Calculated properties

According to PET-OMAD-S (machine-learned potential), Na₂HgSiSSe₃ in Cm, #8 has a bulk modulus B0 of 28 GPa.
At the DFT-r2SCAN level, TaAu₂Cu in P4/mmm, #123 shows a lattice parameter a of 2.935 Å, a lattice parameter c of 7.384 Å, a crystal density of 16.67 g/cm3 and a mean NN distance of 2.735 Å.
At the DFT-r2SCAN level, In3AlGa2P5Bi in Cm shows a crystal density of 4.902 g/cm3, a mean NN distance of 2.448 Å, a lattice parameter a of 15.27 Å, a b-axis length of 4.103 Å, a lattice parameter c of 9.820 Å and an angle β between the conventional lattice vectors a and c of 105.5 degrees.
According to DFT-r2SCAN, Ca₄LaYSe₆ in C2/m, #12 has an average distance d_avg from La to the 6 nearest atoms of 3.033 Å and an average distance d_avg from Y to the 6 nearest atoms of 2.935 Å.
At the TASK level, SrBaAsCl in R3m, #160 shows an electron effective mass of 0.49 mₑ.
At the rigid-ion Morse (force field) level, ilmenite NiTiO₃ in R3̄, #148 (remark: not the ground state) shows a volume of 10.4 Å3/atom. In the lab, it shows a volume of 10.08 Å³/atom (diffraction).
At the PET-MAD-S 1.6 (machine-learned potential) level, MgZn2WN4 in I-42m (remark: without LO-TO splitting) shows a highest phonon wavenumber at q = 0 (without LO–TO splitting) of 843 cm^-1.
According to DFT-r2SCAN, Al₃N₂Sb in P3m1, #156 (remark: doubtful) has a density of states N(E) averaged over approximately EF ± 0.4 eV of 0.185 states/eV per atom.
At the DFT-PBEsol level, Fr₂ZnTe₂ in Ibam, #72 shows a volume of 42.8 Å3/atom.
According to LAK, LuPdSi in P63/mmc has a formation enthalpy of -0.80 eV/atom.
According to DFT-PBEsol, Al2B4N3P3 in C222 (+1.5% uniaxial strain along [100]) (remark: without LO-TO splitting) has a highest phonon wavenumber at q = 0 (without LO–TO splitting) of 894 cm^-1.
According to HISS, Sc3RhIn2 in P4/mmm has a volume of 20.4 Å3/atom.
According to HISS+SOC, Ta8AlGaGe2 in P422 (-1.2% biaxial strain in the (001) plane) has a density of states N(E) averaged over approximately EF ± 0.4 eV of 0.382 states/eV per atom, a strain energy of 6.994 meV atom⁻¹ and an average in-plane stress (tensile positive) of -5.637 GPa.
At the DFT-PBEsol level, RuRh₃Al₄ in P4/mmm, #123 shows a volume of 13.1 Å3/atom.
At the DFT-r2SCAN level, MnIr₃ in P4/mmm, #123 (+0.75% biaxial strain in the (110) plane) (remark: not the ground state) shows a volume of 14.1 Å3/atom.
At the DFT-r2SCAN level, Sc₃Al₂AgSe₈ in R3m, #160 shows a mh* (harmonic average over directions) of 0.465 mₑ, a highest zone-center phonon frequency of the computed cell of 335.7 cm^-1 and a ΔE_mix vs. F4̄3m Sc₅AgSe₈ and F4̄3m Al₅AgSe₈ of -3.156 meV atom⁻¹.
At the r2SCAN+rVV10 level, ordered PbS₀.₄Se₀.₄Te₀.₂ in R3m, #160 (-2% uniaxial strain along [0001]) shows a strain energy of 1.695 meV atom⁻¹ and a uniaxial tensile stress (negative in compression) of -0.921 GPa.
At the BLYP level, TaCo2Al in Fm-3m shows a density of states N(E) averaged over approximately EF ± 0.2 eV of 0.319 states/eV per atom, an average electron speed at the Fermi level of 3.531 10⁵ m/s, a spin polarization P close to the Fermi level of 59.12 % and a largest atomic spin magnetic moment of 1.014 μB. In experiments on it, the ordered moment is 0.75 μB (for Co).
At the BEEF-vdW level, ordered Sn₀.₁Ge₀.₃Si₀.₆ in Imm2, #44 (+3% biaxial strain in the (100) plane) shows a volume of 23.9 Å3/atom.
At the PET-OMAD-S (machine-learned potential) level, MgYAu₂Zn₂ in P3̄m1, #164 shows a lowest Γ-point phonon frequency excluding acoustic modes (imaginary reported as negative) of 65.35 cm^-1.
At the DFT-PBEsol level, TaTiNb₄Si₄ in P4/m, #83 (+1% biaxial strain in the (001) plane, other dimensions held) shows a lowest Γ-point phonon frequency excluding acoustic modes (imaginary reported as negative) of 108.8 cm^-1.
At the DFT (LDA) level, MgLi2SiTe4 in I-42m (-1% uniaxial strain along [100]) shows a volume of 28.6 Å3/atom.
At the WC level, GaAl₂P₂Sb in Imm2, #44 shows a calculated bandgap energy of 0.73 eV.
At the DFT-HSE06 level, YWN₃ in Pm, #6 (+2.4% biaxial strain in the (001) plane, other dimensions held) shows a calculated minimum vertical band gap of 1.773 eV.
At the rMS-RPBEl level, Cs2MnF2Cl4 in I4/mmm shows a calculated bandgap energy of 1.76 eV.
At the r2SCAN+SOC level, YRu₂In₂C in P4/mmm, #123 shows a formation enthalpy of -0.19 eV/atom.
According to DFT-PBEsol, SrCuSi in P4/nmm, #129 has a calculated bandgap energy of 0.00 eV.
According to PBEsol+DMFT, LiMn₂GaO₄ in I4̄2m, #121 (remark: not the ground state) has a max. long-lived d moment (PM state) of 4.815 μB and a largest instantaneous d-shell magnetic moment of 4.833 μB.
At the DFT-r2SCAN level, ordered Cs₀.₅Rb₀.₅AuBrF₂ in Cm, #8 (on the lattice of CsRbAu2Cl2F4) shows a calculated bandgap energy of 1.15 eV.
At the DFT-r2SCAN level, Sr₂Pd₂Ag in Immm, #71 (+2.25% shear strain between [010] and [100]) shows a mean NN distance of 2.903 Å, a minimum distance from Ag to its nearest neighbors of 2.765 Å and a longest center-to-vertex distance in the Ag coordination polyhedron of 2.798 Å.
At the DFT-r2SCAN level, MnCo₂Pb in Fm3̄m, #225 shows a magnetic moment of 1.39 μB/atom.
At the DFT-PBEsol level, NbTiSi₄ in Amm2, #38 shows a ρ(300 K) of 30.3 μΩ-cm.